[PET-OMAD-S (machine-learned potential)] wurtzite ZnS (P63mc), +3% uniaxial strain along [1-100], other dimensions held: strain energy E_s = 6.376 meV atom⁻¹, σ (uniaxial, tension positive) = 3.512 GPa
[PET-MAD-S 1.6 (machine-learned potential)] FeB4 (Pnnm), -0.8% biaxial strain in the (100) plane: volume per atom = 7.0 Å³ per atom; vs experiment: unstrained FeB4 (Pnnm): volume = 7.28 Å³/atom (diffraction)
[DFT-PBEsol] Ni2SiO4 spinel, biaxial ε_∥ = +1.2%, (111) plane: largest local spin magnetic moment μ_spin = 1.556 Bohr magnetons, strain energy E_s = 2.578 meV atom⁻¹, average in-plane normal stress (+ tensile, − compressive) = 3.949 GPa; vs experiment: unstrained Ni2SiO4 (Pnma): ordered moment = 2.03 μB (for Ni, 2 K, neutron powder diffraction)
[DFT-r2SCAN] ordered Ta2.5Nb0.5Sb (No. 115), biaxial ε_∥ = +1%, (001) plane: theoretical band-gap energy = 0.00 eV
[PET-OMat-S (machine-learned potential)] CuAu-I-type GaSb0.5As0.5, biaxial ε_∥ = +1.6%, (100) plane: strain energy E_s = 4.641 meV atom⁻¹, average in-plane normal stress (+ tensile, − compressive) = 1.684 GPa
[PET-OMat-S (machine-learned potential)] CrAlC (chromium aluminum carbide) (No. 166) (remark: doubtful: it includes the strain energy of another functional's geometry): ΔE_f = 0.50 eV per atom
[vdW-DF] KLaNb2O6 (potassium lanthanum niobium oxide) (No. 123) (remark: doubtful: it includes the strain energy of another functional's geometry): ΔE_f = -2.93 eV per atom
[PET-OMAD-S (machine-learned potential)] Cs4Sb3Br3 (Cm) (remark: without LO-TO splitting): highest Γ-point phonon frequency = 218 cm-1
[MEAM (force field)] FeCo2Ni (Pmm2) (remark: without LO-TO splitting): highest Γ-point phonon frequency = 293 cm-1
[PBE+D3] SnGeSi2O8 (Immm): volume per atom = 9.6 Å³ per atom
[DFT-PBEsol] Cs3BrI2 (No. 123): wavenumber of the lowest-lying optical phonon at the Brillouin zone centre (negative if imaginary) = 26.77 cm-1, ⟨ε_∞⟩ = 3.402
[HSE06@PBE] NaZnHCl2 (No. 47), at 15 GPa: theoretical lowest direct bandgap = 4.926 eV